formula, symmetry, system, theory, remark, result, experiment
rhombohedral vanadium selenide (VSe2), R3m, at 3 GPa, PBEsol+DMFT, -, largest lasting moment of a d shell in the paramagnet 0.541 μB; largest instantaneous moment of a d shell 1.865 μB; mass enhancement of the quasiparticles 1.553, -
cubic cobalt silicide (Co2Si), Fm-3m, -2% biaxial strain in the (001) plane, OFR2, -, volume 11.6 Å³/atom, unstrained Co2Si (Pnma): volume = 10.89 Å³/atom (diffraction)
rhombohedral InSc3SeTe5, R3m, -, rVV10, -, volume 30.2 Å³/atom, -
RbKTl2Br2Cl2, P2/m, -, r2SCAN+SOC, -, electron effective mass 0.53 m_e, -
epsilon-InSe, -, +1.5% uniaxial strain along [11-20], r2SCAN+D3(BJ), -, lattice constant a 4.024 Å; lattice constant c 16.80 Å; density 5.410 g/cm³; mean distance to the nearest neighbour 2.643 Å; shortest distance from In to its first shell of neighbours 2.643 Å; longest distance from In to its first shell of neighbours 2.787 Å, "unstrained InSe (P-6m2): a = 4.005, c = 16.64 Å (X-ray diffraction); unstrained InSe (phase not stated): density = 5.55 g/cm³"
orthorhombic Mg-Pd-Zn compound Mg2PdZn, Immm, -, SevenNet-0 (machine-learned potential), -, volume 16.8 Å³/atom, -
rhombohedral Ru-Pt-Al compound RuPt2Al4, R-3m, +2% uniaxial strain along [0001], DFT-HSE06, -, volume 15.1 Å³/atom, -
tetragonal Ta-Zr-W compound Ta3ZrW2, P4/mmm, -, PET-OMAD-S (machine-learned potential), without LO-TO splitting, highest zone-center phonon 181 cm-1, -
Ta2W2Al, I4/mmm, -, PBEsol+SOC, -, density of states within about 0.2 eV of the Fermi level 0.735 states/eV per atom, -
rock-salt MgS, Fm-3m, -, DFT (LDA), -, energy relative to the P42/mnm structure -110.3 meV/atom, -
fluorite-type LaH2, Fm-3m, +2% biaxial strain in the (110) plane, DFT-PBEsol, -, "density of states within about 0.2 eV of the Fermi level 0.328 states/eV per atom; mean Fermi velocity 4.954 10⁵ m/s; Drude plasma energy (mean over directions) 3.855 eV; resistivity times mean free path, ρλ (mean over directions) 17.13 10⁻¹⁶ Ω m²; energy relative to the unstrained cell 4.879 meV/atom; mean in-plane stress, positive in tension 2.599 GPa", "LaH2 (Fm-3m): plasma energy = 3.88 eV (film, ellipsometry)"
orthorhombic barium tin zinc antimonide (BaSnZnSb2), Cmc21, -, r2SCAN+SOC, -, theoretical band gap 0.00 eV, -